With SCAN, we obtain for NaBC (space group No. 194) a V/N of 9 Å³ per atom.

Calculations on NbVPt8 (space group Cmmm) with DFT (r2SCAN) (remark: without LO-TO splitting) yield a top zone-centre optical mode of 253 cm^-1.

With AM05, we obtain for InZnRh2 (space group No. 123) a V/N of 15 Å³ per atom.

Calculations on SnZrO4 (space group No. 65) (at 8 GPa) with GW (G0W0@PBE) yield a calculated bandgap energy of 4.1 eV.

With DFT (r2SCAN), we obtain for GeTiO4 (space group No. 14) a mean bond length between the Ti site and its 6 nearest neighbours of 1.955 Å.

Measurements on HfGeO4 (I41/a) find a volume of 10.34 Å³/atom (diffraction). With BLYP, we obtain for scheelite hafnium germanate a V/N of 11 Å³ per atom.

Calculations on NaRb2P (space group No. 194) (+1.5% biaxial strain in the (0001) plane) with hybrid DFT (HSE06) yield a calculated bandgap energy of 0.8 eV.

Calculations on Pt6MoNb (space group No. 187) with PET-OMat-S (machine-learned potential) yield a bulk modulus B of 245 GPa.

With HSE06+D3, we obtain for hafnium molybdate (space group No. 164) (-3.6% biaxial strain in the (0001) plane) (remark: doubtful: two programs disagree under rVV10) a perpendicular strain ε_⊥ along the (0001) normal of 6.579 %.

Calculations on Pd2Ta3 (space group No. 139) (-1% biaxial strain in the (001) plane) with r2SCAN+SOC (remark: doubtful) yield an E_strained − E_unstrained of 2.967 meV per atom.

Calculations on AlAgLaSr (space group No. 216) (on the lattice of SrLaAgSn) with hybrid DFT (HSE06) yield a calculated bandgap energy of 0.0 eV.

With DFT (r2SCAN), we obtain for Ti2BTe (space group No. 166) a ΔH_f of -0.6 eV per atom.

Calculations on Be2PN3 (space group Cmc21) (+1.5% uniaxial strain along [001]) with rMS-RPBEl yield a V/N of 8 Å³ per atom.

Calculations on SrPd2Al3 (space group P6/mmm) with hybrid DFT (HSE06) yield a calculated bandgap energy of 0.0 eV.

Measurements on AgScO2 (R-3m) at ambient pressure find an optical gap of 3.8 eV (powder, diffuse reflectance). Calculations on AgScO2 (space group No. 194) (at 8 GPa) with evGW0@r2SCAN yield a calculated bandgap energy of 4.0 eV.

With DFT (r2SCAN), we obtain for Cu5Pd3 (space group No. 65) (+2.4% uniaxial strain along [001]) a longest Pd bond length in the first coordination shell of 2.806 Å and an average transverse strain of -1.040 %.